First-principles data

wurtzite ZnS (space group P63mc), at p = 6 GPa by PBEsol (remark: without LO-TO splitting) -> highest optical phonon frequency at Γ 370 cm^-1 [lab value: ZnS (F-43m) at ambient pressure: highest zone-centre phonon 276.9 cm⁻¹ (inelastic neutron scattering at room temperature)]
hexagonal ordered W0.75Mo0.25Se2 (space group P-6m2) by GFN1-xTB (tight binding) (remark: doubtful: it relaxed to a cell whose proportions differ from the given one's by over 8%; without LO-TO splitting) -> highest optical phonon frequency at Γ 309 cm^-1
rhombohedral Y2Se3 (space group R-3c), lattice fixed to that of Sc2Se3 by PET-MAD-S 1.6 (machine-learned potential) (remark: without LO-TO splitting) -> highest optical phonon frequency at Γ 270 cm^-1
trigonal Ga2Au2YSr (space group P-3m1) by PBEsol (remark: without LO-TO splitting) -> highest optical phonon frequency at Γ 190 cm^-1